α-Sb2Te3: theory against experiment

### Volume
| source | value | notes |
|---|---|---|
| expt. | 31.97 Å³/atom | 302 K, diffraction |
| HSE | 34.1 Å³/atom | calculated |
| AM05 | 33.64 Å³/atom | calculated |
| HSE06+D3 | 32.11 Å³/atom | calculated |
| LDA | 30.89 Å³/atom | calculated |
| PBEsol+D3(BJ) | 30.61 Å³/atom | calculated |
| SCAN | 33.9 Å³/atom | calculated |
| PET-OMat-S+D3(BJ) (machine-learned potential) | 31.93 Å³/atom | calculated |
| PET-MAD-S 1.6+D3(BJ) (machine-learned potential) | 32.89 Å³/atom | calculated |
| OFR2 | 32.93 Å³/atom | calculated |
| GGA-PBEsol | 31.5 Å³/atom | calculated |
| optB88-vdW | 34.03 Å³/atom | calculated |
| MS2 | 33.05 Å³/atom | calculated |
| r²SCANh | 34.12 Å³/atom | calculated |
| GGA-PBE | 34.43 Å³/atom | calculated |

### Longitudinal speed of sound
| source | value | notes |
|---|---|---|
| expt. | 2900 m/s, or 2.9 km/s | bulk reference value |
| expt. | 2.95 km/s | polycrystal, 300 K, resonant ultrasound |
| r²SCAN | 2.38 km/s | calculated |
| optB86b-vdW | 3.18 km/s | calculated |
| PBE+D3 | 3.33 km/s | calculated |
| optB88-vdW | 2.89 km/s | calculated |
| revPBE+D3 | 3.52 km/s | calculated |
| vdW-DF-cx | 3.3 km/s | calculated |
| BEEF-vdW | 2.06 km/s | calculated |
| GGA-PBE | 2.32 km/s | calculated |
| r²SCAN+rVV10 | 3.02 km/s | calculated |
| GGA-PBEsol | 3.26 km/s | calculated |
| rev-vdW-DF2 | 3.17 km/s | calculated |
| LDA | 3.45 km/s | calculated |
| r²SCAN+D3 | 3.01 km/s | calculated |
| vdW-DF3-opt2 | 3.23 km/s | calculated |

### Highest zone-center phonon (calculated without LO-TO splitting)
| source | value | notes |
|---|---|---|
| expt. | 165 cm⁻¹ | rhombohedral, Raman spectroscopy |
| PBE0 | 180 cm⁻¹ | calculated |
| LDA | 166.7 cm⁻¹ | calculated |
| BEEF-vdW | 161 cm⁻¹ | calculated |
| GGA-PBEsol | 165 cm⁻¹ | calculated |
| r²SCAN | 171 cm⁻¹ | calculated |
| HSE | 178 cm⁻¹ | calculated |
| SCAN | 168 cm⁻¹ | calculated |
| r²SCAN+D3(BJ) | 173.5 cm⁻¹ | calculated |
| r²SCAN0 | 182 cm⁻¹ | calculated |
| optB88-vdW | 161 cm⁻¹ | calculated |
| PET-OMAD, harmonic, on a structure that the potential relaxed and DFT didn't | 156 cm⁻¹ | calculated |
| vdW-DF3-opt2 | 162 cm⁻¹ | calculated |
| rev-vdW-DF2 | 162 cm⁻¹ | calculated |
| GGA-PBE | 164 cm⁻¹ | calculated |

### Electronic dielectric constant
| source | value | notes |
|---|---|---|
| expt. | 51 | in the basal plane, 300 K, infrared reflectance |
| expt. | 50 | in the basal plane |
| expt. | 32.5 | along c |
| r²SCAN+rVV10 with independent particles and r²SCAN+rVV10's gap, on the r²SCAN+rVV10 structure | 42.1 | calculated |
| r²SCAN+D4 with independent particles and r²SCAN+D4's gap | 39.24 | calculated |
| r²SCAN+rVV10 with independent particles and HSE06's gap, on the r²SCAN+rVV10 structure | 38.4 | calculated |
| r²SCAN | 30.4 | calculated |
| HSEsol | 37.6 | calculated |
| r²SCAN+rVV10 shifted to the HSE06 gap | 38.4 | calculated |
| r²SCAN+rVV10 with independent particles and G0W0's gap, on the r²SCAN+rVV10 structure | 38.1 | calculated |
| r²SCAN, on the r²SCAN+D4 structure | 36 | calculated |
| HSE | 25.9 | calculated |
| an independent-particle absorption spectrum (r²SCAN+rVV10, shifted to G0W0's gap), by independent particles | 38.03 | calculated |
| r²SCAN+D3 | 38.3 | calculated |